Calculated properties

FeLiS2O8 (C2/m) by DFT (PBE) => mh* (harmonic average over directions) 1.736 m₀, largest single-site spin moment (m_max) 4.015 μB [expt.: FeLiS2O8 (P21/c): ordered moment = 4.33 μB (for Fe, 1.85 K, neutron powder diffraction)]
Zn3MgS2Se2 (P3m1) by optB88-vdW => mh* (harmonic average over directions) 0.441 m₀
Ag2FCl (P4/mmm) by PBE+D3(BJ) (remark: doubtful: the gap is so narrow that the bands may be inverted) => mh* (harmonic average over directions) 0.622 m₀
silicon(IV) oxide (P6_222), uniaxially strained by +1.5% along [1-100] by DFT (PBE) (remark: doubtful) => mh* (harmonic average over directions) 2.535 m₀
Al2NP (Pmc2_1) by DFT (PBE) => mh* (harmonic average over directions) 0.458 m₀, modulus of rigidity (Hill average) 65.99 GPa, Young's modulus (Voigt–Reuss–Hill average) 167.7 GPa, polycrystalline Poisson's ratio ν (Hill average) 0.271, empirically predicted hardness HV 9.965 GPa
Al2GaAs3 (Imm2) by rev-vdW-DF2 => mh* (harmonic average over directions) 0.183 m₀
sodium yttrium tetrafluoride (R-3m) by DFT (LDA) (remark: doubtful) => mh* (harmonic average over directions) 2.093 m₀
LiAgF2 (Cm), -1.6% uniaxial strain along [100] by AM05 (remark: doubtful) => mh* (harmonic average over directions) 4.000 m₀